Computed values

According to LDA+SOC, L12 Ni3Pd has a magnetization M of 0.55 μB per atom. When Ni0.75Pd0.25 (alloy, Fm-3m) is measured, the saturation moment per atom is 0.59 μB.

At the PBEsol level, orthorhombic MnOs2Al3 [Cmmm] (on the lattice of MnFe2Al3) shows a magnetization M of 0.00 μB per atom.

According to LDA, rhombohedral CdRhF6 [R-3] has a magnetization M of 0.12 μB per atom.

According to HSE06, tetragonal Fe2PtPd [P4/mmm] (+2.4% biaxial strain in the (001) plane, other dimensions held) has a magnetization M of 1.87 μB per atom.

At the LDA level, trigonal Re2SSeTe2 [P3m1] (remark: doubtful) shows a magnetization M of 0.00 μB per atom.

At the PBEsol+SOC level, Ba2CaRuSe6 [I4/m] shows a magnetization M of 0.02 μB per atom.

At the r2SCAN level, orthorhombic RuCoAl [Cmcm] (+0.8% biaxial strain in the (001) plane) shows a magnetization M of 0.91 μB per atom.

According to r²SCAN+rVV10, VS2 [R3m] has a magnetization M of 0.33 μB per atom.